DFT results

formula & symmetry & case & theory & remark & result & measured \\
\hline
anatase-type zirconia & I4_1/amd & uniaxial [001] strain of +1.5% & PBEsol & - & E(ε) − E(0) 1.152 meV/atom; longitudinal stress in uniaxial tension (+) or compression (−) 1.873 GPa & - \\
cobalt monohydride & Fm-3m & - & PBEsol & - & net spin moment 0.60 μB per atom & - \\
LaIn2N3 & P-3m1 & - & PET-OMat-S (machine-learned potential) & - & elastic constant C44 52.92 GPa & - \\
PdNiGeSi & Pmn2_1 & under biaxial strain of -2% in the (001) plane & MACE-MPA-0 (machine-learned potential) & - & E(ε) − E(0) 7.081 meV/atom; mean in-plane stress σ∥ (positive = tensile) -4.079 GPa & - \\
NaAgSc2S4 & C2/m & P = 1 GPa & PET-OMat-S (machine-learned potential) & - & average volume per atom 19.7 Å³/atom & - \\
aluminum nitride & P6_3/mmc & - & LDA & - & average volume per atom 14.8 Å³/atom & AlN (P63mc): volume 10.43 Å³/atom (diffraction) \\
MgCd2CoO4 & R3m & - & MS2 & not the ground state & theoretical VBM–CBM gap 0.00 eV & - \\
FeNi2O4 & Fd-3m & under biaxial strain of +1.6% in the (001) plane & PET-OMAD-S (machine-learned potential) & - & average volume per atom 9.2 Å³/atom & - \\
Sc2BiAlO6 & R3 & - & MACE-MPA-0 (machine-learned potential) & - & Voigt–Reuss–Hill shear modulus 72.10 GPa; VRH-averaged elastic modulus E 185.3 GPa; elastic constant C11 274.2 GPa; elastic constant C12 132.3 GPa; elastic constant C13 79.52 GPa; elastic constant C33 197.5 GPa & - \\
LaFe3Si2 & P6/mmm & - & SevenNet-l3i5 (machine-learned potential) & - & wavenumber of the lowest-lying optical phonon at the Brillouin zone centre (negative if imaginary) 61.03 cm-1 & - \\
Ag5MnF8 & P-1 & - & r²SCAN & - & largest atomic spin magnetic moment 3.780 μB & - \\
Li3AlGa2S3Se3 & Cm & on the lattice of In3AlGa2S3Se3 & HSE06 & - & theoretical VBM–CBM gap 2.03 eV & - \\
CoPdPt2Ni4 & Pmmm & - & PBEsol & doubtful: it includes the strain energy of another functional's geometry & enthalpy of formation -0.03 eV per atom & - \\
HfGeSi2O8 & P2 & - & r²SCAN & doubtful & directionally averaged hole effective mass (harmonic mean) 2.126 m_e & - \\
bismuth selenoiodide & Pnma & - & LDA & - & effective mass of electrons 0.26 m_e & - \\
NaBO2 & Amm2 & - & PBE & - & average volume per atom 11.5 Å³/atom & NaBO2 (R-3c): volume 11.08 Å³/atom (diffraction) \\
YInAl2O6 & R32 & -3% biaxial strain in the (0001) plane & PBE & - & E(ε) − E(0) 29.35 meV/atom; mean in-plane stress σ∥ (positive = tensile) -15.62 GPa & - \\
Ce3TiO8 & P4/mmm & - & PBE & - & average volume per atom 12.6 Å³/atom & - \\
Zn2SeTe & R3m & - & PET-OMat-S (machine-learned potential) & without LO-TO splitting & highest phonon wavenumber at q = 0 (without LO–TO splitting) 197 cm-1 & - \\
Y2PdInSi4 & P4/mmm & - & PET-OMAD-S (machine-learned potential) & - & enthalpy of formation -0.47 eV per atom & - \\
TlBiGe2N4 & I-4 & - & PBEsol & doubtful & mean density of states in a window of roughly ±0.2 eV centred on EF 0.226 states/eV per atom & - \\
SnGeSi2O8 & Imm2 & uniaxial [010] strain of +1.5% & rigid-ion Morse (force field) & - & E(ε) − E(0) 2.472 meV/atom; longitudinal stress in uniaxial tension (+) or compression (−) 5.456 GPa & - \\
AgBiGe2P4 & I-4 & under biaxial strain of -1% in the (001) plane & PBE & - & out-of-plane strain normal to (001) 1.620 % & - \\
TaAl5 & R-3c & uniaxial [0001] strain of +2.25% & PBEsol & - & average volume per atom 16.1 Å³/atom & - \\
NiCrO3 & R3 & - & PBE & - & calculated density 5.556 g cm⁻³; mean nearest-neighbour distance 1.933 Å; unit cell dimension a 4.934 Å; c-axis length 13.50 Å; average Ni-site bond length (6 nearest neighbors) 2.004 Å & - \\
ZrTiNb2N4 & R3m & under biaxial strain of -2% in the (0001) plane & optB88-vdW & - & theoretical VBM–CBM gap 0.00 eV & - \\
8H-SiC & P63mc & +1.6% biaxial strain in the (10-10) plane & PET-OMAD-S (machine-learned potential) & - & average volume per atom 10.6 Å³/atom & unstrained SiC (8-layer polytype, P63mc): volume 10.34 Å³/atom (diffraction) \\
TaNbMo2Co8 & P3m1 & +2% uniaxial strain along [1-100] & r²SCAN & doubtful & average volume per atom 12.7 Å³/atom & - \\
tetragonal PbTiO3 & P4mm & - & r²SCAN & - & theoretical lowest direct bandgap 2.560 eV & - \\
CsCl-type TiFe & - & - & PBEsol & - & calculated density 6.971 g cm⁻³; mean nearest-neighbour distance 2.522 Å; unit cell dimension a 2.912 Å; average Fe-site bond length (8 nearest neighbors) 2.522 Å & density 6.5 g/cm³ (CsCl type), a = 2.976 Å (superlattice lines not definitely detectable, X-ray diffraction) \\
BaTiS2H2 & Pmm2 & - & PBE & - & calculated density 4.506 g cm⁻³; mean nearest-neighbour distance 2.189 Å; unit cell dimension a 3.609 Å; b 3.680 Å; c-axis length 6.974 Å; average distance from the S site to its first coordination shell 2.690 Å & - \\
GaAl2Sb3 & P3m1 & P = 4 GPa & HSE06@PBE & - & theoretical lowest direct bandgap 1.447 eV & - \\